Simulation summary

CdCsGdSe$_3$ (Cmcm); rVV10; unit cell dimension a 4.342 Å; cell length b 15.809 Å; lattice parameter c 11.284 Å [experiment: a = 4.278, b = 15.832, c = 11.155 Å (153 K, diffraction, on the paper's own axes)]
Ni2In-type GaMnPt; vdW-DF-cx; m$_{spin}$(Mn) 3.49 μB
tetragonal LaC2 (I4/mmm); r2SCANh; formation energy per atom -0.3 eV/atom [experiment: formation enthalpy = -17 kcal/mol (298 K)]
Yb-211 (BaCuO$_5$Yb$_2$); GGA-PBEsol; formation energy per atom -2.5 eV/atom
skutterudite CoSb$_3$; OFR2; unit cell dimension a 8.997 Å [experiment: a = 9.039 Å]
monoclinic GaTe, based on the r²SCAN-rVV10 crystal structure; CAM-B3LYP; theoretical minimum direct energy gap 4.04 eV [experiment: band gap = 1.8 eV (layered, 0 K)]
NaInTe2 (I4/mcm); RPBE; unit cell dimension a 8.615 Å; lattice parameter c 7.396 Å [experiment: a = 8.33 Å]
Ba$_2$ClCsS$_4$Sn (P2$_1$/c), based on the r²SCAN-rVV10 crystal structure; HSE; theoretical minimum direct energy gap 3.77 eV